Crystal	Symmetry	Case	Functional	Remark	Result	expt.
NbB2	P6/mmm	on the lattice of WB2	HSE06 hybrid DFT	-	DOS within ~0.2 eV of E_F 0.286 states/eV per atom; Fermi velocity averaged over the Fermi surface 10.13 10⁵ m/s; arithmetic mean of the Voigt and Reuss shear moduli 235.6 GPa; E_Hill 583.1 GPa; c11 755.5 GPa; c12 144.4 GPa	unstrained NbB2 (P6/mmm): Young's modulus 630 GPa
CuIn₂BiSe₂	I4̄m2	-	HSE06 hybrid DFT	-	calculated bandgap energy 0.00 eV	-
Ba₃HfGeO₇	I4mm	-	SCAN	-	harmonic average of the effective mass of holes over crystal directions 5.550 m_e	-
HfZr₂Si₂	P3m1	-	DFT (PBEsol)	-	average volume per atom 21.1 A^3/atom	-
C₂N₂S₃	Pnma	under 8 GPa	r2SCAN+D3(BJ)	-	average volume per atom 14.4 A^3/atom	C2N2S3 (Pnma) at ambient pressure: volume 20.20 Å³/atom (diffraction)
AgAu₄PdSn₂	Pm	ordered Pm structure with 67% unlike-atom pairs	r2SCAN meta-GGA	-	calculated bandgap energy 0.00 eV	-
kesterite Ag₂ZnSiS₄	-	(001)-plane biaxial strain: -1.5%	r2SCAN meta-GGA	-	calculated bandgap energy 2.14 eV	unstrained Ag2ZnSiS4 (Pc): optical gap 3.28 eV (at an unstated temperature, by diffuse reflectance spectroscopy)
InB₆Sb₇	R3	-	DFT (PBEsol)	-	electron band mass 0.31 m_e	-
NiCu₄Ag₄	I4/mmm	-	PET-OMat-S (machine-learned potential)	-	c44 58.55 GPa; Hill-averaged Poisson ratio 0.380; longitudinal wave speed c_L in a polycrystal 4.062 km s⁻¹; transverse acoustic velocity v_T in polycrystalline form 1.785 km s⁻¹; Debye temperature from elastic wave velocities 246.8 K	-
In₂Te₃ (diindium tritelluride)	P3m1	-	r2SCAN+rVV10	-	average volume per atom 36.7 A^3/atom	In2Te3 (F-43m): volume 35.18 Å³/atom (diffraction)
In₃BiTe₄	I4/mmm	-	PET-MAD-S 1.6 (machine-learned potential)	-	arithmetic mean of the Voigt and Reuss shear moduli 15.19 GPa; E_Hill 40.25 GPa; c11 81.32 GPa; c12 23.33 GPa; c13 15.95 GPa; c33 73.16 GPa	-
RuPd₃Ge₄	Pm	-	revTPSS	-	DOS within ~0.2 eV of E_F 0.361 states/eV per atom	-
MgVO3	Cmcm	+2.4% biaxial strain in the (100) plane	mBJ	-	net magnetization 0.20 Bohr magnetons per atom	-
FeMn₂PtNi₄	Pmmm	-	HISS	not the ground state	net magnetization 1.94 Bohr magnetons per atom	-
GeBi2Te4	R-3m	+2% biaxial strain in the (10-10) plane, other dimensions held	HSE06 hybrid DFT	-	calculated smallest direct gap 1.197 eV; harmonic average of the effective mass of holes over crystal directions 0.319 m_e	unstrained GeBi2Te4 (R-3m): band gap 0.2 eV
WRh2Al	P4/mmm	-2% biaxial strain in the (100) plane	DFT-LDA	-	average volume per atom 13.2 A^3/atom	-